Simulation summary

As measured, Ba3MnNb2O9 (P-3m1) has an ordered moment of 4.91 μB (for Mn, 1.5 K, neutron powder diffraction). With r2SCAN+rVV10, we obtain for trigonal Ba3MnNb2O9 (No. 164) a highest spin magnetic moment among all atomic sites of 4.322 Bohr magnetons.
Calculations on a neutral P self-interstitial (P(i)) in monoclinic Ga2AlNP2 (No. 8) (36-site supercell) with PBEsol yield a maximum host-atom displacement Δr_max of 1.424 Å.
With r2SCAN, we obtain for the (001) surface of Ti2Sn (Pnma) (8.6 Å film) an average DOS within approximately ±0.2 eV of the Fermi level of 1.265 states/eV per atom.
With PBEsol+D3, we obtain for CsAlSe2 (C2/c) (remark: doubtful: it includes the strain energy of another functional's geometry) a formation energy from the elements of -1.28 eV atom⁻¹.
Calculations on Na9Ag3Sb4O16 (P2) with PBEsol (remark: doubtful: the cell and its end members may not have kept one structure) yield an E_mix (ref. Ag3SbO4 and Na3SbO4, both P4122) of 1.631 meV/atom.
With r2SCAN+rVV10, we obtain for a Hf atom occupying a Nb lattice site (Hf(Nb)) in trigonal Ba3FeNb2O9 (No. 164) (1 out of 6) an average DOS within approximately ±0.4 eV of the Fermi level of 0.096 states/eV per atom, a spin polarization P close to the Fermi level of -99.98 %, a net spin magnetic moment per cell of 13 Bohr magnetons and a highest spin magnetic moment among all atomic sites of 3.766 Bohr magnetons.
With LDA, we obtain for a Zr atom occupying a Ti lattice site (Zr(Ti)) in cubic Ti2Rh6B (No. 225) (1 out of 8) an average DOS within approximately ±0.4 eV of the Fermi level of 0.556 states/eV per atom.
Calculations on rhombohedral SrMgNiGa (No. 160) with r2SCAN yield an a-axis length of 4.278 Å and a c-axis lattice parameter of 17.62 Å.